rhombohedral FeSiP₃O₁₁ (R3̄c) | hybrid DFT (HSE06) | optical permittivity ε_opt 2.72 | refractive index n 1.65 | birefringence δ 0.008 | reflectance in the transparent region below the gap 0.060 | clamped-ion polarisability 17.1 Å³ per formula unit
trigonal WMo₂Se₆ (P3m1) | hybrid DFT (HSE06) | optical permittivity ε_opt 11.6 | refractive index n 3.40 | birefringence δ 1.477 | reflectance in the transparent region below the gap 0.297 | clamped-ion polarisability 35.6 Å³ per formula unit
Fe2BP3O12 (P63/m) | hybrid DFT (HSE06) | optical permittivity ε_opt 3.09 | refractive index n 1.76 | birefringence δ 0.016 | reflectance in the transparent region below the gap 0.076 | clamped-ion polarisability 20.4 Å³ per formula unit
orthorhombic perovskite samarium orthoferrite | hybrid DFT (HSE06) | optical permittivity ε_opt 5.07 | refractive index n 2.25 | birefringence δ 0.036 | reflectance in the transparent region below the gap 0.148 | clamped-ion polarisability 8.03 Å³ per formula unit
thortveitite-type cadmium pyroarsenate | hybrid DFT (HSE06) | optical permittivity ε_opt 3.22 | refractive index n 1.80 | birefringence δ 0.041 | reflectance in the transparent region below the gap 0.081 | clamped-ion polarisability 15.4 Å³ per formula unit
SrGa12O19 (P63/mmc) | DFT (r2SCAN) (remark: has imaginary modes) | optical permittivity ε_opt 3.88 | refractive index n 1.97 | birefringence δ 0.019 | reflectance in the transparent region below the gap 0.107 | clamped-ion polarisability 38.8 Å³ per formula unit | max. polar LO freq. 752 cm^-1
monoclinic BaSnSiS₄ (P2₁/m) | r2SCAN and r2SCAN+rVV10 (remark: has imaginary modes) | optical permittivity ε_opt 5.95 | refractive index n 2.44 | birefringence δ 0.079 | reflectance in the transparent region below the gap 0.175 | clamped-ion polarisability 26.0 Å³ per formula unit | max. polar LO freq. 569 cm^-1
trigonal SrBi₂O₆ (P3̄1m) | hybrid DFT (HSE06) | optical permittivity ε_opt 3.83 | refractive index n 1.96 | birefringence δ 0.308 | reflectance in the transparent region below the gap 0.105 | clamped-ion polarisability 16.7 Å³ per formula unit
tetragonal La₄Cu₄O₄SeS₃ (P4mm) | hybrid DFT (HSE06) | optical permittivity ε_opt 6.11 | refractive index n 2.47 | birefringence δ 0.176 | reflectance in the transparent region below the gap 0.180 | clamped-ion polarisability 41.5 Å³ per formula unit
orthorhombic Ba₂TaN₃ (Cmce) | DFT (r2SCAN) (remark: has imaginary modes) | optical permittivity ε_opt 5.73 | refractive index n 2.39 | birefringence δ 0.069 | reflectance in the transparent region below the gap 0.169 | clamped-ion polarisability 17.9 Å³ per formula unit | max. polar LO freq. 975 cm^-1
tetragonal SrSnN₂ (I4̄2d) | DFT (r2SCAN) | optical permittivity ε_opt 5.85 | lattice contribution to the permittivity ε_latt 9.07 | refractive index n 2.42 | birefringence δ 0.059 | reflectance in the transparent region below the gap 0.172 | clamped-ion polarisability 10.0 Å³ per formula unit
BaGeSi3O9 (P-6c2) | DFT (r2SCAN) | optical permittivity ε_opt 2.79 | lattice contribution to the permittivity ε_latt 5.12 | refractive index n 1.67 | birefringence δ 0.021 | reflectance in the transparent region below the gap 0.063 | clamped-ion polarisability 16.1 Å³ per formula unit
monoclinic Fe₂O(SO₄)₂ (C2/m) | hybrid DFT (HSE06) | optical permittivity ε_opt 3.37 | refractive index n 1.84 | birefringence δ 0.054 | reflectance in the transparent region below the gap 0.087 | clamped-ion polarisability 16.4 Å³ per formula unit
monoclinic aluminum phosphate (C2) | DFT (r2SCAN) | optical permittivity ε_opt 2.02 | lattice contribution to the permittivity ε_latt 1.53 | refractive index n 1.42 | birefringence δ 0.009 | reflectance in the transparent region below the gap 0.030 | clamped-ion polarisability 5.89 Å³ per formula unit; vs measured: AlPO4 (P3221): electronic permittivity 2.32 (in the basal plane, optical value quoted from Weber's handbook); AlPO4 (berlinite, hexagonal, P3121): refractive index 1.529 (at 589 nm)
monoclinic LiSmP₄O₁₂ (C2/c) | DFT (r2SCAN) | optical permittivity ε_opt 2.61 | lattice contribution to the permittivity ε_latt 3.47 | refractive index n 1.61 | birefringence δ 0.015 | reflectance in the transparent region below the gap 0.055 | clamped-ion polarisability 18.8 Å³ per formula unit
monoclinic Ba₂FeTeO₆ (C2/m) | hybrid DFT (HSE06) | optical permittivity ε_opt 3.93 | refractive index n 1.98 | birefringence δ 0.025 | reflectance in the transparent region below the gap 0.109 | clamped-ion polarisability 16.9 Å³ per formula unit
orthorhombic YMn₂O₅ (Pbam) | r2SCAN+U and HSE06 | optical permittivity ε_opt 5.26 | lattice contribution to the permittivity ε_latt 8.24 | refractive index n 2.29 | birefringence δ 0.304 | reflectance in the transparent region below the gap 0.154 | clamped-ion polarisability 12.3 Å³ per formula unit
rhombohedral BaCaSe₂ (R3̄m) | r2SCAN and r2SCAN+rVV10 | optical permittivity ε_opt 5.05 | lattice contribution to the permittivity ε_latt 6.56 | refractive index n 2.25 | birefringence δ 0.020 | reflectance in the transparent region below the gap 0.147 | clamped-ion polarisability 16.8 Å³ per formula unit
orthorhombic MgBeO₂ (Pna2₁) | DFT (r2SCAN) | optical permittivity ε_opt 2.89 | lattice contribution to the permittivity ε_latt 4.30 | refractive index n 1.70 | birefringence δ 0.012 | reflectance in the transparent region below the gap 0.067 | clamped-ion polarisability 3.33 Å³ per formula unit
orthorhombic CaGe₂O₅ | hybrid DFT (HSE06) | optical permittivity ε_opt 3.50 | refractive index n 1.87 | birefringence δ 0.093 | reflectance in the transparent region below the gap 0.092 | clamped-ion polarisability 9.41 Å³ per formula unit
rhombohedral Mg₂AlVO₆ (R3) | DFT (r2SCAN) | optical permittivity ε_opt 4.89 | lattice contribution to the permittivity ε_latt 15.9 | refractive index n 2.21 | birefringence δ 0.004 | reflectance in the transparent region below the gap 0.142 | clamped-ion polarisability 12.8 Å³ per formula unit
tetragonal cesium tetrachloroplatinate (P4/mmm) | hybrid DFT (HSE06) | optical permittivity ε_opt 2.58 | refractive index n 1.61 | birefringence δ 0.092 | reflectance in the transparent region below the gap 0.054 | clamped-ion polarisability 20.5 Å³ per formula unit
HgGeS (P3m1) | r2SCAN and r2SCAN+rVV10 | optical permittivity ε_opt 11.1 | lattice contribution to the permittivity ε_latt 2.24 | refractive index n 3.33 | birefringence δ 0.497 | reflectance in the transparent region below the gap 0.289 | clamped-ion polarisability 13.8 Å³ per formula unit
MnIn2GaO6 (P1) | r2SCAN+U and HSE06 | optical permittivity ε_opt 4.52 | lattice contribution to the permittivity ε_latt 10.1 | refractive index n 2.13 | birefringence δ 0.154 | reflectance in the transparent region below the gap 0.130 | clamped-ion polarisability 14.5 Å³ per formula unit